Simulation summary

Formula  Space group  Method  Result  lab value
rock-salt YSb  Fm-3m  DFT (PBE)  formation enthalpy -1.18 eV/atom  formation enthalpy = -53 kcal/mol (NaCl type)
Mn<sub>5</sub>Si<sub>3</sub>O<sub>12</sub>  Ia-3d  SCAN  cell volume per atom 10.2 Å³ per atom  volume = 10.40 Å³/atom (diffraction)
hexagonal yttrium monoaluminate  P6<sub>3</sub>/mmc  DFT-LDA  lattice parameter a 3.419 angstrom; lattice constant c 11.232 angstrom  a = 3.68, c = 10.52 Å ((1,0)-type)
dimercury sulfate  P2/c  vdW-DF2  calculated bandgap energy 1.56 eV  -
TiCoSn  F-43m  HSE06, corrected for spin-orbit coupling  formation enthalpy -0.24 eV/atom  -
pyrite-type osmium(IV) sulfide  -  r2SCAN meta-GGA  formation enthalpy -0.50 eV/atom  formation enthalpy = -147.7 kJ/mol, or -0.5103 eV/atom (cubic, 298 K)
titanite-type CaSi2O5  C2/c  r2SCAN+D4, Reuss's bound, as under hydrostatic pressure  B<sub>0</sub> 177 GPa  bulk modulus = 178.2 GPa (single crystal, single-crystal X-ray diffraction to 5.9 GPa)
orthorhombic dibarium silicate  Pnma  MS2  lattice parameter a 7.502 angstrom; cell length b 5.783 angstrom; lattice constant c 10.249 angstrom  a = 7.513, b = 5.772, c = 10.225 Å (diffraction, on the paper's own axes)